Compound; Space group; Functional; r2SCAN-calculated ε_inf; expt.
zinc chromium oxide ZnCrO4; #63; r2SCAN; 4.42; -
indium aluminum antimonide InAl3Sb4; #215; r2SCAN; 11.00; -
lead zirconium titanium oxide Pb2ZrTiO6; #146; r2SCAN; 6.12; PbZr0.5Ti0.5O3 (perovskite, P4mm): electronic permittivity = 5.64 (film, spectroscopic ellipsometry)
lead oxide Pb2O3; #14; r2SCAN; 6.52; -
B2La3N5; #14; r2SCAN; 6.92; -
barium strontium tungsten oxide Ba2SrWO6; #12; r2SCAN; 4.10; -
As2Hf2O9; #12; r2SCAN; 3.34; -
RbCu2TaTe4; Ama2; r2SCAN; 6.49; -
CaPr2BeO5; Pna21; r2SCAN; 4.27; -
Ag2CdS4Si; #7; r2SCAN; 5.81; -
greenockite (CdS); -; r2SCAN; 5.40; electronic permittivity = 5.32 (wurtzite, 298 K)
zinc blende GeSi; #216; r2SCAN; 12.95; -
barium lutetium molybdenum oxide Ba3Lu2MoO9; #164; r2SCAN; 4.73; -
magnesium mercury telluride MgHg2Te3; #9; r2SCAN; 9.27; -
Y2TiO5; Pnma; r2SCAN; 5.25; -
AgInSnSe4; I-4; r2SCAN; 7.87; -
platinum sulfide PtS; #131; r2SCAN; 12.81; -
Cu2InAlTe4; I-42m; r2SCAN; 9.96; -
delafossite CuO2Y; #166; r2SCAN; 4.63; -
yttrium tantalum oxide YTa7O19; #188; r2SCAN; 5.06; -
Cd3O6Te; #148; r2SCAN; 4.12; -
BaTa2O6; Pbam; r2SCAN; 4.51; -
SrAg2SnS4; I222; r2SCAN; 6.43; -
Cd2SeTe; #115; r2SCAN; 7.11; -
ε-Ag2O11V4; -; r2SCAN; 6.59; -
defect chalcopyrite Ga2Te4Zn; #82; r2SCAN; 8.93; -
beta-Ag3O4V; -; r2SCAN; 5.00; -
lithium magnesium gallium selenide LiMg2GaSe4; #121; r2SCAN; 4.70; -
Al2Ge2O7; #15; r2SCAN; 2.96; -
wurtzite CdSe; P63mc; r2SCAN; 6.40; electronic permittivity = 6
Ba3TiO5; I4/mcm; r2SCAN; 3.90; -
Na3BeAlSi2O8; P21212; r2SCAN; 2.39; -